First-principles data

Compound & Space group & System & Functional & Remark & Volume per atom [A^3/atom] & experiment \\
\hline
AuTa & Cmme, no. 67 & under 20 GPa pressure & DFT (r2SCAN) & - & 16.1 & - \\
Nb & - & -2% (001) biaxial strain & SevenNet-0 (machine-learned potential) & - & 18.1 & unstrained Nb (Im-3m): volume = 18.07 Å³/atom (diffraction) \\
ZnMg3O4 & P4/mmm, no. 123 & - & rMS-RPBEl & - & 9.8 & - \\
AgCo2Zr2 & Immm, no. 71 & - & EAM (force field) & doubtful: it relaxed to a cell whose proportions differ from the given one's by over 8% & 16.8 & - \\